DFT results

We ran DFT-PBEsol on trigonal HfTi2SiC4 (space group P3m1, No. 156) and found that its lowest optical phonon at the zone centre (negative if imaginary) is 73.59 cm⁻¹.

When orthorhombic Sc2Se2Te (space group Immm, No. 71) ((100) plane strained biaxially by +1.5%) is calculated with GW (G0W0 from r2SCAN), the calculated band gap is 1.85 eV.

We ran DFT (r2SCAN) on tetragonal Li2CdI4 (space group P-42m, No. 111) ((001) plane strained biaxially by +1.2%) and found that its calculated band gap is 3.10 eV.

We ran N12-SX on tetragonal PdFeOTe (space group P4/nmm, No. 129) (at a pressure of 1.5 GPa) and found that its calculated band gap is 0.00 eV.

When Ti (space group Fm-3m) is calculated with PET-OMAD-S (machine-learned potential), the volume is 16.7 Å³ per atom. Measurements on Ti (P63/mmc) find a volume of 17.66 Å³/atom (diffraction).

When CaZrP2 (space group R-3m) is calculated with DFT (r2SCAN), the formation energy is -1.49 eV per atom.

We ran DFT-PBEsol on monoclinic ordered Cd0.5Hg0.5Se0.5Te0.5 (space group Pm, No. 6) and found that its shear modulus (Hill average) is 13.83 GPa, its Young's modulus (Hill average) is 37.71 GPa, its Poisson's ratio (Hill average) is 0.363, its longitudinal speed of sound in a polycrystal is 3.061 km/s, its transverse speed of sound in a polycrystal is 1.418 km/s and its elastic Debye temperature is 150.8 K.

When tetragonal HfCoGe (space group P4/nmm, No. 129) is calculated with DFT (r2SCAN), the density is 11.31 g/cm³, the mean distance to the nearest neighbour is 2.514 Å, the lattice constant a is 3.786 Å, the lattice constant c is 6.355 Å and the mean distance from the Hf site to its 9 nearest neighbours is 2.767 Å.

When Pt2Al3 (space group I4/mmm) (on the lattice of Ru2Al3) is calculated with hybrid DFT (HSE06), the density of states within about 0.2 eV of the Fermi level is 0.195 states/eV per atom.

We ran DFT (LDA) on monoclinic Sn3Se2I2 (space group C2/m, No. 12) (remark: doubtful: it relaxed to a cell whose proportions differ from the given one's by over 8%) and found that its formation energy is -0.55 eV per atom.

When tetragonal ZnSn4SeTe4 (space group I4mm, No. 107) is calculated with DFT-PBEsol (remark: without LO-TO splitting), the highest zone-center phonon frequency is 140 cm⁻¹.

When WHfSe3Te (space group P3m1) is calculated with r2SCAN+rVV10, the elastic constant C33 is 48.09 GPa, the elastic constant C44 is 10.56 GPa and the Poisson's ratio (Hill average) is 0.331.

We ran DFT-PBEsol on monoclinic KBiO2 (space group C2/c, No. 15) ((010) plane strained biaxially by +2%) (remark: without LO-TO splitting) and found that its highest zone-center phonon frequency is 508 cm⁻¹.

We ran MACE-MPA-0 (machine-learned potential) on CsKOsO4 (space group I-4) and found that its bulk modulus is 18 GPa.

When hexagonal RhB (rhodium monoboride) (space group P-6m2, No. 187) is calculated with PBEsol+DMFT, the largest lasting moment of a d shell in the paramagnet is 0.047 μB, the largest instantaneous moment of a d shell is 1.275 μB and the mass enhancement of the quasiparticles is 1.067.

When BeZnTe2 (space group I-42d) is calculated with DFT-PBEsol, the elastic constant C13 is 40.59 GPa, the elastic constant C33 is 82.29 GPa, the elastic constant C44 is 40.15 GPa, the Poisson's ratio (Hill average) is 0.261, the longitudinal speed of sound in a polycrystal is 4.192 km/s and the transverse speed of sound in a polycrystal is 2.386 km/s.